First-principles data

hafnium vanadium selenide HfVSe4 (space group P2_1/c), (001)-oriented surface, slab thickness = 6.0 Å
functional: DFT-r2SCAN
mean density of states in a window of roughly ±0.2 eV centred on E_F: 0.257 states/eV per atom
spin polarization near the Fermi level: 82.02 %
largest atomic spin magnetic moment: 1.265 Bohr magnetons

PdSe (palladium monoselenide) (space group P6_3/mmc), (11-20)-oriented surface, slab thickness = 7.6 Å
functional: AM05
remark: doubtful: it includes the strain energy of another functional's geometry
surface energy per unit area: 0.51 J m⁻²

Pt3TeSe5 (space group P3m1), Al substituting for Pt (site 2 of 3), 1 in 12
functional: PET-MAD-S 1.6 (machine-learned potential)
remark: doubtful: it includes the strain energy of another functional's geometry
substitutional energy: -1.03 eV

Sn2S3Se (space group Cm), freestanding sheet, 2L
functional: PBE+D3(BJ)
remark: doubtful
conduction band minimum below the vacuum level: 5.10 eV

Si2GeN4 (space group I-42d)
functional: DFT-PBE
cell volume per atom: 10.3 A^3/atom

baddeleyite-type TaNO
functional: DFT-PBE
cell volume per atom: 10.9 A^3/atom
lab value: volume = 10.66 Å³/atom (diffraction)

SiGe (space group Iba2)
functional: DFT-PBE
remark: doubtful: it includes the strain energy of another functional's geometry
ΔE_f: 0.18 eV atom⁻¹

Ba2AlTaO6 (barium aluminum tantalate) (space group P4/mmm), V_Ba (q = 0) center, 40-atom supercell, referenced to the pure elements
functional: SevenNet-l3i5+D3(BJ) (machine-learned potential)
defect formation enthalpy ΔH_f: 8.07 eV

In2TeS, freestanding sheet
functional: DFT (LDA)
remark: doubtful
ionization potential: 6.06 eV

Si3C2Ge (space group C2), (100)-oriented surface, slab thickness = 14.9 Å
functional: HSE06@PBE
computed VBM–CBM gap: 0.75 eV

In (space group Im-3m), Bi substituting for In, 1 in 32
functional: DFT-r2SCAN
substitutional energy: 0.14 eV

monoclinic ZrO2 (space group P21/c), F substituting for O (3-fold site), 1 in 16
functional: WC
remark: doubtful: it includes the strain energy of another functional's geometry
substitutional energy: 1.04 eV